When Hg4Se3Te in No. 25 is calculated with r²SCAN, the cell volume per atom is 31.0 Å³ per atom.
When RhAu in No. 70 is calculated with OFR2, the cell volume per atom is 15.4 Å³ per atom.
When Mo3WTe8 in No. 187 is calculated with rev-vdW-DF2, the cell volume per atom is 29.1 Å³ per atom.
When Ba2LiAuO4 in P4/mmm is calculated with GGA-PBEsol, the cell volume per atom is 15.6 Å³ per atom.
When Bi2S2Se in No. 166 is calculated with HSE06+D3(BJ), the cell volume per atom is 25.6 Å³ per atom.
We ran PBEsol+D3(BJ) on β-GaN (under biaxial strain of +2.4% in the (110) plane) and found that its cell volume per atom is 11.6 Å³ per atom. Experimentally, unstrained GaN (P63mc) has a volume of 11.52 Å³/atom (diffraction).
When RuPtO4 in No. 65 (under biaxial strain of -1.2% in the (001) plane) is calculated with AM05, the cell volume per atom is 10.4 Å³ per atom.
When AgAl2O3Cl in No. 8 is calculated with HSE12, the cell volume per atom is 14.8 Å³ per atom.
We ran rSCAN on NaCaAlH6 in No. 216 and found that its cell volume per atom is 10.0 Å³ per atom.
We ran r²SCAN on SrCaCdAsSb in Cmc21 (+1% uniaxial strain along [100]) and found that its cell volume per atom is 29.7 Å³ per atom.
We ran PBE0-1/3 on MgPb3SnS5 in No. 160 (-3.6% [0001] uniaxial strain) and found that its cell volume per atom is 23.9 Å³ per atom.
We ran HSE on Sc3Ni2Zn in No. 123 (under biaxial strain of +1.2% in the (100) plane) and found that its cell volume per atom is 16.9 Å³ per atom.
When Lu6CoRhNi4 in I4/mmm is calculated with HSE (remark: doubtful), the cell volume per atom is 18.9 Å³ per atom.
We ran SevenNet-l3i5 (machine-learned potential) on 15R-SiC in No. 160 (+0.8% [11-20] uniaxial strain) and found that its cell volume per atom is 10.5 Å³ per atom. Measurements on unstrained SiC (P3m1) find a volume of 10.33 Å³/atom (diffraction).
We ran GGA-PBEsol on Y3InN in No. 221 and found that its cell volume per atom is 21.6 Å³ per atom.
We ran LDA on Ti2TaMo3 in No. 99 and found that its cell volume per atom is 15.4 Å³ per atom.
When In3GaAs4 in No. 160 is calculated with GGA-PBEsol, the cell volume per atom is 26.8 Å³ per atom.
We ran PET-OMAD-S (machine-learned potential) on Sn3SiGe in No. 160 and found that its cell volume per atom is 29.0 Å³ per atom.
When beta-cristobalite SiO2 in I-42d is calculated with MS2, the cell volume per atom is 15.3 Å³ per atom. When SiO2 (P3221) is measured, the volume is 12.56 Å³/atom (diffraction).
We ran rVV10 on BiSbSTe2 in No. 10 and found that its cell volume per atom is 32.0 Å³ per atom.
We ran GGA-PBEsol on Ba2YLuO5 in No. 1 and found that its cell volume per atom is 17.7 Å³ per atom.
When Zn2SnSiSb2P2 in P1 is calculated with PBEsol+D3(BJ), the cell volume per atom is 23.6 Å³ per atom.
We ran r2SCAN-L on Ba2LuSbO6 in Fm-3m and found that its cell volume per atom is 14.7 Å³ per atom.
We ran SevenNet-0 (machine-learned potential) on KBrF in No. 139 and found that its cell volume per atom is 25.7 Å³ per atom.
When Ir in No. 166 is calculated with LDA, the cell volume per atom is 13.9 Å³ per atom. When Ir (Fm-3m) is measured, the volume is 14.15 Å³/atom (diffraction).
We ran SevenNet-l3i5 (machine-learned potential) on PdTl2Cl6 in No. 225 and found that its cell volume per atom is 27.6 Å³ per atom.
When Ca2RuN2 in No. 139 is calculated with r²SCAN, the cell volume per atom is 16.1 Å³ per atom.
We ran HSE on Mg2Y2LuIn in No. 164 (under biaxial strain of -1.5% in the (0001) plane) and found that its cell volume per atom is 25.8 Å³ per atom.
When ZrNi3Si2 in No. 191 is calculated with PET-OMat-S (machine-learned potential), the cell volume per atom is 13.1 Å³ per atom.
We ran r²SCAN on BeCN2 in I-4m2 (at 5 GPa) and found that its cell volume per atom is 9.1 Å³ per atom.
When Sc2NiAs in No. 38 is calculated with r2SCAN-L, the cell volume per atom is 17.7 Å³ per atom.
We ran r2SCAN+rVV10 on L12 FePd3 in Pm-3m (at 7.5 GPa) and found that its cell volume per atom is 13.8 Å³ per atom.